Calculated properties

PBEsol gives rhombohedral Co2 Ni2 Pd1 (R-3m, no. 166) (under 10 GPa pressure) a N(E) within ~0.2 eV of EF of 1.158 states/eV per atom, a spin polarization near EF of -71.98 % and a maximum atom-resolved spin moment of 1.817 Bohr magnetons.

PBEsol predicts that orthorhombic Be4 Pb1 S1 Se4 (Imm2, no. 44) has a hole effective mass mh* harmonically averaged over directions of 0.414 m0.

r2SCAN predicts that a two-dimensional structure of ordered Sn0.5Si0.5S0.5Se1.5 (at the lattice parameters of SnGeSSe3) (remark: doubtful) has an ionization potential (IP) of 6.35 eV.

PBEsol predicts that rhombohedral B2 O6 Pb1 Sn1 (R-3, no. 148) has a conduction-band effective mass of 0.52 m0.

r2SCAN predicts that inverse spinel Zn2SnO4 (Imma, no. 74) has a calculated band gap Eg of 1.55 eV.

LDA predicts that ZrSnSe4 (P2/m) (-3% biaxial strain in the (100) plane) has an energy relative to the unstrained structure of 15.05 meV/atom and a mean in-plane stress (negative in compression) of -3.486 GPa.

PBEsol gives rhombohedral Cd1 O3 Sn1 (R32, no. 155) (remark: doubtful) a hole effective mass mh* harmonically averaged over directions of 1.624 m0.

LDA gives HfSeTe (P-6m2) a volume of 25.6 Å³ per atom.

PBE predicts that L11 CoPt has a formation energy per atom of -0.03 eV per atom. Experiment gives CoPt (P4/mmm) a formation enthalpy of -0.13 eV/atom (thermochemical compilation).

r2SCAN gives orthorhombic C1 Ge4 Si3 Sn2 (Imm2, no. 44) a volume of 21.4 Å³ per atom.

LDA gives CuAl2-type Mo2B (+1% biaxial strain parallel to (001)) a N(E) within ~0.2 eV of EF of 0.739 states/eV per atom.

PBEsol gives a two-dimensional structure of ordered Hf0.5Zr0.5O2 (+2% in-plane uniaxial strain perpendicular to the shortest lattice vector) a lattice parameter a of 3.214 Å, a unit-cell edge length b of 5.705 Å, an average distance from each atom to its closest neighbor of 2.097 Å, a separation of the outermost nuclei along the surface normal of 1.898 Å, a shortest O–neighbor distance in the first coordination shell of 2.090 Å and a largest O–ligand distance in the first coordination shell of 2.134 Å.

HSEsol predicts that monoclinic Cu1 F1 I2 V1 (P2/m, no. 10) has a maximum atom-resolved spin moment of 2.677 Bohr magnetons.

PBEsol predicts that Zr2VN3 (Immm) has a formation energy per atom of -1.63 eV per atom.

LDA gives cubic Ti1 V1 (Pm-3m, no. 221) (remark: doubtful: it includes the strain energy of another functional's geometry) a formation energy per atom of 0.15 eV per atom.

rev-vdW-DF2 predicts that half-Heusler TiCoSb (F-43m) (remark: doubtful) has a hole effective mass mh* harmonically averaged over directions of 0.774 m0. Measurements on TiCoSb (F-43m) find a hole mass of 0.59 m_e (half-Heusler C1b, single crystal, light holes, ARPES).

PBEsol gives rock-salt AgCl (Fm-3m, no. 225) (starting from the P21/m structure) a formation energy per atom of -0.42 eV per atom. In experiments on it, the formation enthalpy is -126 kJ/mol, or -0.653 eV/atom (NaCl type).

SevenNet-0 (machine-learned potential) predicts that orthorhombic Au1 Cd4 Pb4 Pd3 (C222, no. 21) has a volume of 23.0 Å³ per atom.

PW91 predicts that orthorhombic Co1 Cu1 Ni1 Pt1 (Pmmm, no. 47) has a density of states at the Fermi level of 1.262 states/eV per atom, an average electron speed at the Fermi level of 2.674 10⁵ m/s, a spin polarization near EF of -60.46 % and a maximum atom-resolved spin moment of 1.762 Bohr magnetons.

revPBE predicts that h-BN (P6_3/mmc, no. 194) (uniaxially strained by -0.8% along [11-20]) (remark: doubtful: the cell may not be fully relaxed) has a calculated band gap Eg of 3.51 eV. In experiments on unstrained BN (hexagonal, P63/mmc), the band gap is 5.97 eV (single crystal).

PBEsol gives BaNiSTe (Pmm2) a lattice parameter a of 4.518 Å, a unit-cell edge length b of 4.677 Å, a cell parameter along the c axis of 9.339 Å, a mass per unit volume of 5.986 g/cm³, an average distance from each atom to its closest neighbor of 2.609 Å and a shortest Te–neighbor distance in the first coordination shell of 2.469 Å.

PET-OMat-S+D3(BJ) (machine-learned potential) gives HfSnS4 (P-3m1) (-1.2% biaxial strain in the (0001) plane) an energy relative to the unstrained structure of 3.445 meV/atom and a mean in-plane stress (negative in compression) of -2.101 GPa.

PBE predicts that orthorhombic Nb1 O4 W1 (Pmn2_1, no. 31) (+3.6% biaxial strain parallel to (001)) has a volume of 12.0 Å³ per atom.

LDA predicts that tetragonal C1 N1 V2 (P4/mmm, no. 123) (-1.6% biaxial strain parallel to (110)) has a calculated band gap Eg of 0.00 eV.

PBE predicts that HfZrNb2O8 (P2/m) (+1.6% uniaxial strain along [001]) has a volume of 10.8 Å³ per atom.

PBE+U predicts that Sr2CoSe3O9 (P-1) has a volume of 15.9 Å³ per atom.

PBEsol predicts that Mn2O3 (R-3c) (spins alternating (10-10) planes) has a calculated band gap Eg of 0.21 eV. Experiment gives Mn2O3 (ζ, perovskite, P-1) a band gap of 0.45 eV (direct).

PW91 gives orthorhombic C1 Ge3 Si3 Zr1 (Pmm2, no. 25) a N(E) within ~0.2 eV of EF of 0.156 states/eV per atom.

PBEsol predicts that VPt2S3Se3 (P3m1) (on the lattice of SnPt2S3Se3) has a magnetization M of 0.13 μ_B/atom.

HSE06@PBE predicts that Na2SrSnO4 (P-6m2) has a calculated direct band gap of 2.449 eV.

PBEsol gives RuCoPtAg (Pmmm) (at 1.5 GPa) a volume of 13.9 Å³ per atom.

PBE+D3(BJ) predicts that monoclinic ordered NbWSe3.5Te0.5 (Cm, no. 8) (remark: doubtful) has a N(E) within ~0.4 eV of EF of 0.466 states/eV per atom.